Q: What does HSE06 give for the (110) facet of CuNiTe in F-43m (6.1 Å film)?
A: The calculated band gap is 0.00 eV.

Task: estimate the PBEsol result for Ga2Cu3Pd4 in P-3m1.
Answer: formation energy -0.42 eV per atom

Q: What does LDA give for a sheet of 6H-PbI2 in P3m1 (1 layer)?
A: The calculated band gap is 2.37 eV.
As measured, PbI2 (R-3m) has a band gap of 2.98 eV (film, 1 layer, scanning tunnelling spectroscopy).

Q: What does PBEsol give for Hf incorporated on the Ca sublattice (16-fold site) in Ga7Au2Ca3 in C2/m (1 in 9)?
A: The density of states within about 0.4 eV of the Fermi level is 0.351 states/eV per atom.

Task: estimate the HSE06 result for Se incorporated on the Br sublattice (next to 6 K) in K2CsBr3 in P-3m1 (1 in 12).
Answer: lattice constant a 4.907 Å, lattice constant c 11.85 Å, mean distance from the doped site to its 6 nearest neighbours 3.407 Å and change in volume per atom 0.600 %

Q: What does optB86b-vdW give for the (111) surface of WO2 in Fm-3m (14.1 Å film)?
A: The density of states within about 0.2 eV of the Fermi level is 1.337 states/eV per atom.

Q: What does r²SCAN+rVV10 give for TiCrAgS4 in P2/m?
A: The largest spin moment on one atom is 2.795 μB.

Q: What does r²SCAN+D3(BJ) give for Au incorporated on the Se sublattice in beta-indium(II) selenide (1 in 16) (remark: doubtful: the moment doesn't fit the electron count, so bands are partly filled on this k-mesh)?
A: The net spin moment of the cell is 0.779 μB and the largest spin moment on one atom is 0.091 μB.